First-principles data

With GGA-PBE, we obtain for calcium zirconate in P4mm (remark: without LO-TO splitting) a highest zone-center phonon frequency of 585 cm⁻¹.
Calculations on CdMgTe2 in P3m1 (ε_[11-20] = -3%, uniaxial) with DFT-LDA yield a volume of 32.5 Å³ per atom.
With HSE, we obtain for BiSn2ScO6 in Amm2 a theoretical band gap of 0.00 eV.
Calculations on NaLiMn4S8 in F-43m (+0.5% biaxial strain in the (110) plane) with GGA-PBEsol yield a largest spin moment on one atom of 2.511 μB, an energy relative to the unstrained cell of 0.215 meV/atom and a mean in-plane stress, positive in tension of 0.444 GPa.
Calculations on HgVTi in I4mm (with the lattice vectors of ScVHg) with GGA-PBE yield a spin polarisation near the Fermi level of 4.80 % and a largest spin moment on one atom of 0.704 μB.
With GGA-PBEsol, we obtain for chalcopyrite MgSiP2 in I-42d (-1.6% uniaxial strain along [001]) (remark: doubtful) a static dielectric constant of 11.5.
With GGA-PBEsol, we obtain for ScAl2As3 in P-6m2 a density of states within about 0.2 eV of the Fermi level of 0.236 states/eV per atom.
Calculations on rutile HfO2 in P42/mnm (+3% biaxial strain in the (001) plane) with DFT-LDA (remark: without LO-TO splitting) yield a highest zone-center phonon frequency of 760 cm⁻¹. Experiment gives unstrained HfO2 (monoclinic, P21/c) a highest zone-centre phonon of 774 cm⁻¹ (highest Raman-active mode, Raman spectroscopy).
With GGA-PBEsol, we obtain for V3TiO8 in P2/m ((001) plane strained biaxially by -2.25%) a lattice constant a of 4.450 Å, a lattice constant b of 2.779 Å, a lattice constant c of 9.366 Å, a density of 4.711 g/cm³, a mean distance to the nearest neighbour of 1.893 Å and a shortest distance from V to its first shell of neighbours of 1.878 Å.
With r2SCAN+D3(BJ), we obtain for Hf3Zr2S5Te5 in P3m1 (+0.5% biaxial strain in the (0001) plane) (remark: doubtful) a density of states within about 0.4 eV of the Fermi level of 0.157 states/eV per atom.
With DFT-LDA, we obtain for TmHg in Pm-3m a volume of 23.6 Å³ per atom. Experiment gives TmHg (Pm-3m) a volume of 23.96 Å³/atom (diffraction).
With GGA-PBE, we obtain for SnSi3Ge4 in R3m a lattice constant a of 4.062 Å, a lattice constant c of 39.95 Å, a density of 4.307 g/cm³, a mean distance to the nearest neighbour of 2.447 Å, a shortest distance from Sn to its first shell of neighbours of 2.575 Å and a longest distance from Sn to its first shell of neighbours of 2.677 Å.
Calculations on Al2Ti in Cmmm ((001) plane strained biaxially by -1.2%) with r²SCAN yield a volume of 15.5 Å³ per atom. Experiment gives unstrained Al2Ti (Cmmm) a volume of 16.09 Å³/atom (diffraction).
Calculations on InGaSbAs in R3m with revPBE yield a theoretical band gap of 0.00 eV.
With GGA-PBEsol, we obtain for half-Heusler BiNiY in F-43m a bulk modulus of 90 GPa.
Calculations on GaF3 in R-3c with GGA-PBEsol yield a mean electron effective mass of 0.50 electron masses.
Calculations on AlB2-type vanadium diboride in P6/mmm with r²SCAN yield an elastic constant C13 of 125.6 GPa, an elastic constant C33 of 512.5 GPa, an elastic constant C44 of 231.8 GPa, a Poisson's ratio (Hill average) of 0.167, a longitudinal speed of sound in a polycrystal of 11.10 km/s and a transverse speed of sound in a polycrystal of 7.020 km/s.
With HSE03, we obtain for an isolated sheet of In2Bi2SeTe5 a theoretical band gap of 0.98 eV.
With r²SCAN, we obtain for silver metavanadate in Fd-3m (with the lattice vectors of AgSbO3) a shear modulus (Hill average) of 18.42 GPa, a Young's modulus (Hill average) of 51.81 GPa, an elastic constant C11 of 108.9 GPa, an elastic constant C12 of 83.31 GPa and an elastic constant C44 of 23.53 GPa.
Calculations on an isolated sheet of Sb2SeTe2 (both in-plane lattice constants changed by +0.5%) with HSE06@PBE yield an electron affinity of 4.30 eV.
With PET-OMat-S (machine-learned potential), we obtain for t-lanthanum vanadate (+3% biaxial (100) strain at constant perpendicular cell length) an energy relative to the unstrained cell of 23.00 meV/atom and a mean in-plane stress, positive in tension of 7.210 GPa.
Calculations on Cu4SiCO6 in C2 with WC yield a mean electron effective mass of 0.92 electron masses.
With GGA-PBE, we obtain for TiCs4GeCl12 in R-3m a shear modulus (Hill average) of 4.35 GPa, a Young's modulus (Hill average) of 11.18 GPa, an elastic constant C11 of 14.88 GPa, an elastic constant C12 of 5.81 GPa and an elastic constant C13 of 5.30 GPa.
With GW (G₀W₀@PBE), we obtain for TaNbO5 in Pm a theoretical smallest direct gap of 3.941 eV.